Simulation summary

* hexagonal AlB₂ in P6/mmm: MS-PBEl volume 8.7 Å³/atom
* Pt3Zn in P4/mmm: DFT (LDA) formation energy -0.27 eV/atom
* monoclinic GdGaO₃ in C2/m: hybrid DFT (HSE06) volume 12.9 Å³/atom
* α-AgGaO₂, at 5 GPa: M06-SX computed band gap 2.54 eV [lab value: AgGaO2 (R-3m) at ambient pressure: optical gap 2.4 eV (powder, optical onset)]
* HfZrB4 in Pmmm: hybrid DFT (HSE06) volume 10.0 Å³/atom
* trigonal Zn₆S₂Se₃Te in P3m1: PET-OMat-S (machine-learned potential) elastic constant C44 21.52 GPa, Poisson's ratio (Hill average) 0.301, longitudinal speed of sound in a polycrystal 4.303 km/s, transverse speed of sound in a polycrystal 2.297 km/s, elastic Debye temperature 267.1 K
* ZrAlZn in I4mm: DFT (r2SCAN) lowest optical phonon at the zone centre (negative if imaginary) 147.7 cm⁻¹
* rhombohedral Lu₂InBiO₆ in R3: AK13 hole mass (harmonic mean over directions) 4.707 m_e
* monoclinic Na₂Hf₃ZrN₆ in Cm: DFT (r2SCAN) (remark: doubtful) electron effective mass 0.71 m_e
* scheelite-type SrMoO₄: DFT-PBEsol volume 14.4 Å³/atom [lab value: volume 14.71 Å³/atom (diffraction)]
* Ba3Mg2CdO6 in C2: DFT-PBEsol mean electronic relative permittivity 3.943, long-wavelength refractive index (mean over directions) 1.986
* monoclinic BiAsTe₃ in Cm: mBEEF electron effective mass 0.18 m_e
* tetragonal YZnSn₂ in P4/nmm: DFT (r2SCAN) density of states within about 0.2 eV of the Fermi level 0.377 states/eV per atom
* orthorhombic Au₂ZnSiS₄ in Pmn2₁: hybrid DFT (HSE06) lattice constant a 7.447 Å, lattice constant b 7.297 Å, lattice constant c 6.445 Å, density 5.838 g/cm³, mean distance to the nearest neighbour 2.218 Å, shortest distance from S to its first shell of neighbours 2.126 Å
* trigonal SrZrTeO₆ in P312: DFT (r2SCAN) computed smallest direct gap 3.506 eV
* rhombohedral Ba₂NF in R3̄m, at 2 GPa: DFT (r2SCAN) volume 22.1 Å³/atom
* trigonal LiAlS₂ in P3̄m1: SCAN+rVV10 electron effective mass 0.43 m_e
* cubic Ba₃MgO in Pm3̄m, -1% isotropic strain within the (001) plane: SevenNet-0 (machine-learned potential) (remark: without LO-TO splitting) highest zone-center phonon 159 cm-1
* monoclinic ZrTiV₁₀ in C2/m: WC volume 14.1 Å³/atom
* rhombohedral Hf₂TaZr₃N₆ in R32: WC (remark: doubtful: it includes the strain energy of another functional's geometry) formation energy -2.03 eV/atom
* ZrMn2O6 in P-31m, at 7.5 GPa: PBEsol+DMFT (remark: not the ground state) computed band gap 2.37 eV
* VMoSe4 in P-6m2: BEEF-vdW formation energy -0.65 eV/atom
* tetragonal LiYTe₂ in I4₁/amd: PET-OMat-S (machine-learned potential) bulk modulus 34 GPa
* trigonal MgCdSSe in P3m1: DFT-PBEsol lowest optical phonon at the zone centre (negative if imaginary) 56.65 cm⁻¹, mean lattice thermal conductivity at 300 K 8.117 W/(m K), lattice thermal conductivity across the c axis at 300 K 9.055 W/(m K), lattice thermal conductivity along the c axis at 300 K 6.240 W/(m K), mean lattice thermal conductivity at 300 K with a single isotope of each element 8.348 W/(m K)
* rhombohedral AuLiF₆ in R3̄: r2SCAN+SOC formation energy -1.67 eV/atom
* orthorhombic ScCoIr₂B₂ in Cccm, -1% isotropic strain within the (010) plane: DFT (r2SCAN) lattice constant a 5.132 Å, lattice constant b 9.324 Å, lattice constant c 5.954 Å, density 11.89 g/cm³, mean distance to the nearest neighbour 2.256 Å, shortest distance from Sc to its first shell of neighbours 2.966 Å
* monoclinic Ca₆Se₃O₂ in C2/m: DFT-PBEsol volume 22.0 Å³/atom
* MgZn2S2Te in Imm2: DFT-PBEsol bulk modulus 60 GPa
* orthorhombic TaGa in Cmcm: DFT (r2SCAN) lowest optical phonon at the zone centre (negative if imaginary) 79.61 cm⁻¹
* tetragonal NaH₄WNS₄ in I4̄: r2SCAN+D3(BJ) (remark: without LO-TO splitting) highest zone-center phonon 3314 cm-1
* monoclinic K₂PbHfTe₄ in P2/m: BEEF-vdW (remark: without LO-TO splitting) highest zone-center phonon 143 cm-1
* orthorhombic InGaS₂ in Pmn2₁: DFT (r2SCAN) lowest optical phonon at the zone centre (negative if imaginary) 52.98 cm⁻¹, mean lattice thermal conductivity at 300 K 6.707 W/(m K), mean lattice thermal conductivity at 300 K with a single isotope of each element 6.748 W/(m K)